At the r2SCAN+rVV10 level, Be3B (Cmcm) shows a V/N of 8 Å³/atom.
At the DFT (r2SCAN) level, tetragonal HfTaH4 (No. 123) shows a V/N of 8 Å³/atom.
At the HSE06+D3 level, Cu3Ga7S12 (P-4) shows a V/N of 20 Å³/atom.
According to DFT (r2SCAN), tetragonal BaRhSn2Sb (No. 107) has a V/N of 27 Å³/atom.
At the r2SCAN+rVV10 level, Sn(NH3)Br2 (Cm) shows a V/N of 19 Å³/atom.
According to DFT (r2SCAN), tetragonal CaPb4O5 (No. 87) has a V/N of 18 Å³/atom.
According to r2SCAN+rVV10, Sc2H3Cl2 (R-3m) has a V/N of 13 Å³/atom.
According to DFT (PBEsol), tetragonal In2TeSe2 (No. 109) has a V/N of 34 Å³/atom.
According to DFT (PBE), inverse Heusler Fe2RhGe has a V/N of 13 Å³/atom.
At the r2SCAN+rVV10 level, Nd2SbTe3 (P42/nmc) shows a V/N of 30 Å³/atom.
According to DFT (PBEsol), CaMg4Hg (Cmmm) has a V/N of 24 Å³/atom.
According to DFT (LDA), cubic NaZrTcH6 (No. 216) has a V/N of 8 Å³/atom.
According to DFT (PBEsol), cubic Li3Al3(BO3)4 (No. 220) has a V/N of 13 Å³/atom.
According to DFT (r2SCAN), trigonal Li2Ni6Sn7 (No. 156) has a V/N of 17 Å³/atom.
According to r2SCAN+rVV10, trigonal GaB2N2 (No. 164) has a V/N of 11 Å³/atom.
At the DFT (r2SCAN) level, Zr2NS (P63/mmc) shows a V/N of 15 Å³/atom.
At the DFT (r2SCAN) level, orthorhombic SmMn3Sb3 (No. 63) shows a V/N of 27 Å³/atom.
According to DFT (r2SCAN), tetragonal AgAlS2 (No. 115) has a V/N of 21 Å³/atom. Experimentally, AgAlS2 (P3m1) has a volume of 18.14 Å³/atom (diffraction).
According to DFT (r2SCAN), monoclinic CsAsF4 (No. 4) has a V/N of 21 Å³/atom. Measurements on it find a volume of 21.10 Å³/atom (diffraction).
At the r2SCAN+rVV10 level, Pb2ZrS4 (I4/mmm) shows a V/N of 26 Å³/atom.
According to DFT (r2SCAN), cubic Li2CuIn (No. 216) has a V/N of 15 Å³/atom.
According to DFT (r2SCAN), ScZr2In (P4/mmm) has a V/N of 22 Å³/atom.
According to DFT (r2SCAN), LiNbO3-type FeGaO3 (R3c) has a V/N of 10 Å³/atom.
According to DFT (r2SCAN), K2TiSi4O11 (I4) has a V/N of 14 Å³/atom.
At the DFT (r2SCAN) level, LiBF3(BF4) (P3) shows a V/N of 13 Å³/atom.
According to hybrid DFT (HSE06), orthorhombic HfO2 (No. 29) has a V/N of 11 Å³/atom. Experiment gives HfO2 (P21/c) a volume of 11.53 Å³/atom (diffraction).
At the DFT (r2SCAN) level, orthorhombic AgBiSbAs5P8 (No. 62) shows a V/N of 27 Å³/atom.
At the DFT (r2SCAN) level, tetragonal TiFeCoAl (No. 129) shows a V/N of 12 Å³/atom.
According to hybrid DFT (HSE06), antiperovskite Sr3GeO (No. 62) has a V/N of 26 Å³/atom. Experimentally, it has a volume of 25.73 Å³/atom (diffraction).
At the DFT (PBE) level, rhombohedral Sr2Mg3Ag (No. 166) shows a V/N of 29 Å³/atom.
According to DFT (r2SCAN), tetragonal Rh3H5 (No. 119) has a V/N of 7 Å³/atom.
According to DFT (r2SCAN), RhCuGaAl (Cmme) has a V/N of 13 Å³/atom.